Simulation summary

Q: What does r2SCAN give for a neutral Mn vacancy defect (Vac_Mn) in spinel Sc2MnSe4 (28-atom supercell)?
A: The theoretical widest gap near the Fermi level is 1.082 eV and the theoretical gap between filled and empty levels is 0.000 eV.

Task: estimate the r2SCAN0 result for InAl2P3 (Imm2, #44).
Answer: theoretical widest gap near the Fermi level 3.074 eV and theoretical gap between filled and empty levels 3.074 eV

Task: estimate the HSE06 result for Pb3Hf3N8 (Imm2, #44).
Answer: theoretical widest gap near the Fermi level 0.648 eV and theoretical gap between filled and empty levels 0.648 eV

When undoped SiO2 (P42/mnm) is measured, the optical gap is 8.75 eV (single crystal, 290 K, optical absorption threshold).
Q: What does r2SCAN+rVV10 give for substitutional Bi on the Si site (Bi_Si) in stishovite (silicon(IV) oxide) (P42/mnm, #136) (1 of 8 replaced)?
A: The theoretical widest gap near the Fermi level is 2.611 eV and the theoretical gap between filled and empty levels is 0.000 eV.

Q: What does LDA give for Cs3Rb3Cl3IBr2 (Cmm2)?
A: The theoretical widest gap near the Fermi level is 3.896 eV and the theoretical gap between filled and empty levels is 3.896 eV.

Q: What does PBE give for Cd3S2Se (P3m1)?
A: The theoretical widest gap near the Fermi level is 0.657 eV and the theoretical gap between filled and empty levels is 0.657 eV.

Q: What does PBE0@PBE give for Ru4GeSi3 (R3, #146)?
A: The theoretical widest gap near the Fermi level is 1.298 eV and the theoretical gap between filled and empty levels is 1.298 eV.

Q: What does PBE give for substitutional Hf on the Zr site (Hf_Zr) in Zr3Ge3N8 (R3, #146) (1 of 6 replaced)?
A: The theoretical widest gap near the Fermi level is 2.286 eV and the theoretical gap between filled and empty levels is 2.286 eV.